DFT results

[PBEsol] PbSnHfNbO6 [F-43m]: theoretical density = 8.562 g/cm³, nearest-neighbor distance averaged over all atoms = 2.182 Å, a = 8.133 Å, average nearest-neighbor distance at the 6-coordinate Nb site = 2.001 Å
[optB86b-vdW] tetragonal Pt2Ni2GeSi3 [P4mm], +2% equibiaxial strain in (001): calculated energy band gap = 0.00 eV
[PBEsol] zinc-blende AlAs [F-43m]: a = 5.685 Å, theoretical density = 3.684 g/cm³, nearest-neighbor distance averaged over all atoms = 2.462 Å, min. NN distance for Al = 2.462 Å [experimental value: a = 5.661 Å (zincblende, 298 K), density 3.76 g/cm³ (zincblende, calculated from lattice parameter)]
[PBE] tetragonal RuNiAl2 [P4/mmm], +2% equibiaxial strain in (001): mean atomic volume = 13.3 A^3/atom
[PBE] rhombohedral Ga3AlO6 [R3], +3% (0001) biaxial strain, out-of-plane dimension fixed: nearest-neighbor distance averaged over all atoms = 1.972 Å, shortest Ga nearest-neighbour distance = 1.985 Å, maximum first-shell bond length around gallium = 2.168 Å
[r2SCAN] Pb2ZnSSe2 [I-4m2], on the lattice of Cd2ZnSSe2: lowest ω_opt(Γ) (< 0 if imaginary) = -100.2 cm^-1
[PBEsol] cubic PrAu2Cd [Fm-3m] (remark: not the ground state): calculated energy band gap = 0.00 eV
[PBEsol] orthorhombic TiWC2 [Pmm2]: bulk elastic modulus = 293 GPa
[WC] orthorhombic Co7Ni [Pmm2], +0.75% equibiaxial strain in (001): DOS near E_F (about ±0.2 eV) = 0.865 states/eV per atom, spin polarization P close to the Fermi level = -62.06 %, largest single-site spin moment (m_max) = 1.680 μB
[PBE] TiCd [R-3m]: DOS near E_F (about ±0.2 eV) = 0.916 states/eV per atom, avg. Fermi velocity v_F = 2.851 10⁵ m/s
[MACE-MPA-0 (machine-learned potential)] orthorhombic MnFe2CoPd8 [Pmm2]: lowest ω_opt(Γ) (< 0 if imaginary) = 76.29 cm^-1
[PBEsol] trigonal Sr3O2Se [P-3m1]: θ_D^el = 350.3 K
[WC] NiAs-type MgSe: formation energy per atom = -1.27 eV atom⁻¹ [experimental value: MgSe (Fm-3m): formation enthalpy -293 kJ/mol (powder, tabulated experimental enthalpy)]
[HSE06@PBE] SnPtS2Se2 [P3m1]: calculated energy band gap = 0.68 eV
[MACE-MPA-0 (machine-learned potential)] WZ GaAs: G_H = 31.75 GPa, Hill-averaged Young's modulus = 82.07 GPa, C11 = 110.8 GPa, C12 = 50.30 GPa, C13 = 32.56 GPa, C33 = 140.6 GPa [experimental value: GaAs (F-43m): shear modulus 46.6 GPa, Young's modulus 117 GPa]
[PBE+U] NaLuO2 [R-3m]: mean atomic volume = 13.6 A^3/atom